Calculated properties

* TiZrC (R-3m, no. 166): HSE06 cell volume per atom 15 Å³/atom
* Mg2GeSe4 (Fd-3m, no. 227), under 3 GPa: BLYP cell volume per atom 24 Å³/atom
* MgPb2SnSe4 (P2/m, no. 10): MACE-MPA-0 (machine-learned potential) cell volume per atom 27 Å³/atom
* Rh5Zn (Cmmm, no. 65): r²SCAN+SOC cell volume per atom 14 Å³/atom
* Hf3VC4 (Pm-3m, no. 221): HSE06 cell volume per atom 12 Å³/atom
* ZrWFe2 (P4/mmm, no. 123): EAM (force field) cell volume per atom 14 Å³/atom
* NiCo2Al3 (P4/mmm, no. 123): HSE06 cell volume per atom 11 Å³/atom
* ZnAsTe (Pmn21): SG4 cell volume per atom 23 Å³/atom
* Au3Ag3Al2 (P-62m, no. 189): PBEsol cell volume per atom 16 Å³/atom
* Ba4AsSe2Cl (P2/m, no. 10): HSE06 cell volume per atom 37 Å³/atom
* rhombohedral aluminium carbide: CHGNet 0.3.0 (machine-learned potential) cell volume per atom 12 Å³/atom [measured: volume = 11.42 Å³/atom (diffraction)]
* Cd2HgCu2S5 (R3m, no. 160): PBEsol cell volume per atom 21 Å³/atom
* Zr2AgIn (Pmmm, no. 47): r²SCAN cell volume per atom 21 Å³/atom
* Ta3HfW2 (P4/mmm, no. 123): PET-OMat-S (machine-learned potential) cell volume per atom 18 Å³/atom
* Ag2HgSnS2Se2 (Fmm2): PET-OMAD-S (machine-learned potential) cell volume per atom 26 Å³/atom
* Cr2AlC (C2/m): MACE-MPA-0 (machine-learned potential) cell volume per atom 11 Å³/atom